Simulation summary

| compound | symmetry | system | functional | remark | E$_{form}$ [eV atom⁻¹] | experiment |
|---|---|---|---|---|---|---|
| MgAl2HfO6 | P4/mmm | - | DFT (r2SCAN) | - | -2.91 | - |
| rhombohedral HgZnSeTe | R3m | - | DFT (PBEsol) | - | -0.29 | - |
| cubic In$_{3}$GaAs$_{4}$ | P-43m | - | MACE-MPA-0+D3(BJ) (machine-learned potential) | - | -0.20 | - |
| tetragonal Li$_{2}$VSe$_{2}$ | P-4m2 | - | DFT (PBEsol) | doubtful: it includes the strain energy of another functional's geometry | -0.76 | - |
| hexagonal Y$_{5}$Pb$_{3}$ | P6$_{3}$/mcm | - | PET-OMAD-S (machine-learned potential) | - | -0.65 | formation enthalpy -519 kJ/mol (give or take 0.037, by direct synthesis calorimetry) |
| LuPtSn2 | P4/mmm | - | PET-OMat-S (machine-learned potential) | - | -0.60 | - |
| hexagonal Pd$_{6}$Ge$_{2}$Si | P-62m | ordered P-62m structure with 42% unlike-atom pairs | SevenNet-l3i5 (machine-learned potential) | - | -0.58 | - |
| tetragonal Cu$_{2}$Mn$_{2}$AsSb | P4mm | - | PET-OMat-S (machine-learned potential) | - | 0.07 | - |
| orthorhombic BaLaAg$_{10}$ | Pmmm | - | DFT (PBE) | - | -0.06 | - |
| RuPdGe | P4/nmm | - | DFT-LDA | doubtful: it includes the strain energy of another functional's geometry | -0.10 | - |
| hexagonal Gd$_{3}$Al$_{3}$B$_{2}$Si | P6$_{3}$/mmc | - | PBE+U | - | -0.36 | - |
| Ga4PAsSb2 | Ama2 | - | MACE-MPA-0 (machine-learned potential) | - | -0.25 | - |
| HCoSe2 | #63 | - | DFT (PBEsol) | - | -0.16 | - |
| rhombohedral Zn$_{6}$S$_{4}$TeSe | R3 | - | PBE+D3 | - | -0.71 | - |
| orthorhombic AgZr$_{2}$ | Cmmm | - | MACE-MPA-0 (machine-learned potential) | - | 0.02 | - |
| Sn2Zn2Se3Te | Pmmm | - | DFT (PBE) | - | -0.28 | - |